First-principles data

Pt2Ni3TiAl6 in Amm2 (+1.5% uniaxial strain along [100]) was studied in SevenNet-0 (machine-learned potential) (remark: doubtful: it relaxed to a cell whose proportions differ from the given one's by over 8%), where its volume equals 13.7 Å³/atom.

C16H15 in P-1 (at 0.5 GPa) was studied in rVV10, where its volume equals 8.3 Å³/atom.

TiCo6Ge6 in P6/mmm, hexagonal was studied in GGA-PBEsol, where its volume equals 12.5 Å³/atom.

Ga4BP5 in R3m, rhombohedral (under 9 GPa pressure) was studied in PET-OMat-S (machine-learned potential), where its volume equals 17.4 Å³/atom.

Within MACE-MPA-0 (machine-learned potential), Pb2Hg5SeTe6 in R3m is found to have a volume of 30.3 Å³/atom.

Within AM05, C15 ScNi2 (under 5 GPa pressure) is found to have a volume of 12.7 Å³/atom. As measured, ScNi2 (Fd-3m) at ambient pressure has a volume of 13.84 Å³/atom (diffraction).

Within GGA-PBEsol, NiAg4Cu3 in C2/m is found to have a volume of 14.0 Å³/atom.

Within r2SCAN meta-GGA, Ba2OsP2 in I4/mmm, tetragonal (under 4 GPa pressure) is found to have a volume of 28.4 Å³/atom.

NpRh2Ge2 in I4/mmm, tetragonal was studied in SevenNet-l3i5 (machine-learned potential), where its volume equals 17.9 Å³/atom.

Within r2SCAN meta-GGA, Ti5TaRu6 in Cmmm (-2% biaxial strain in the (100) plane) is found to have a volume of 14.3 Å³/atom.

Within MACE-MPA-0 (machine-learned potential), WPt5 in P4/mmm, tetragonal (under 20 GPa pressure) is found to have a volume of 14.7 Å³/atom.

NiPd5Si3 in I-4m2, tetragonal was studied in GGA-PBEsol, where its volume equals 14.6 Å³/atom.

tetragonal Zn3P2 ((001)-plane biaxial strain: -2%) was studied in GGA-PBEsol, where its volume equals 17.5 Å³/atom. In experiments on unstrained Zn3P2 (P42/nmc), the volume is 18.59 Å³/atom (diffraction).

Within GGA-PBEsol, YTaO4 in Cmc21, orthorhombic is found to have a volume of 13.1 Å³/atom. In the lab, YTaO4 (P2/c) shows a volume of 12.22 Å³/atom (diffraction).

Mg2Cd2SSe2Te in Amm2, orthorhombic was studied in GGA-PBEsol, where its volume equals 27.6 Å³/atom.

Within HSE06 hybrid DFT, NaHg2GaS4 in I-42m is found to have a volume of 24.6 Å³/atom.

TaRhNi2 in P4/mmm, tetragonal was studied in PET-OMat-S (machine-learned potential), where its volume equals 13.2 Å³/atom.

Within PET-OMat-S (machine-learned potential), Mg4Pt2PdCu in R-3m, rhombohedral is found to have a volume of 15.9 Å³/atom.

NaAu3HfTe4 in P-43m, cubic ((001)-plane biaxial strain: +1.2%) was studied in PET-MAD-S 1.6+D3(BJ) (machine-learned potential), where its volume equals 30.4 Å³/atom.

C6H3Cl3 in C2/c, monoclinic (under 1 GPa pressure) was studied in rVV10, where its volume equals 13.2 Å³/atom.

LaRuSi2 in Cmcm was studied in rev-vdW-DF2, where its volume equals 19.3 Å³/atom.

WRh4 in I4/m was studied in GGA-PBEsol, where its volume equals 14.0 Å³/atom.

Ca3WO6 in P21/c (+1% biaxial strain in the (100) plane) was studied in GGA-PBEsol, where its volume equals 12.9 Å³/atom. Measurements on unstrained Ca3WO6 (P21/c) find a volume of 12.91 Å³/atom (diffraction).

Within r2SCAN meta-GGA, Ti5Nb in Amm2, orthorhombic (-3% axial strain in the [001] direction) is found to have a volume of 17.3 Å³/atom.

KLi3H4Se4 in P2, monoclinic was studied in HSE06 hybrid DFT, where its volume equals 21.4 Å³/atom.

Within GFN1-xTB (tight binding), BeSe2 in P63/mmc, hexagonal (under 2 GPa pressure) is found to have a volume of 17.8 Å³/atom.

Within PET-OMat-S+D3(BJ) (machine-learned potential), C14H12O8S4 in P-1, triclinic (+2.4% axial strain in the [100] direction) is found to have a volume of 11.2 Å³/atom. Measurements on unstrained C14H12O8S4 (P-1) find a volume of 11.43 Å³/atom (100 K, diffraction).

Rh (+2.4% axial strain in the [111] direction) was studied in r2SCAN meta-GGA, where its volume equals 13.9 Å³/atom. As measured, unstrained Rh (Fm-3m) has a volume of 13.75 Å³/atom (diffraction).

Sn3Zn3Se5Te in P4mm, tetragonal was studied in GGA-PBEsol, where its volume equals 23.4 Å³/atom.

Fe6GaGe in P-6m2 (-3% biaxial strain in the (0001) plane) was studied in r2SCAN meta-GGA, where its volume equals 11.7 Å³/atom.

ordered GaAs0.2Sb0.8 in I-4, tetragonal ((110)-plane biaxial strain: -0.75%) was studied in r2SCAN meta-GGA, where its volume equals 27.2 Å³/atom.

Within GGA-PBEsol, La4In5S13 in Pbam, orthorhombic is found to have a volume of 23.0 Å³/atom. In the lab, it shows a volume of 23.38 Å³/atom (diffraction).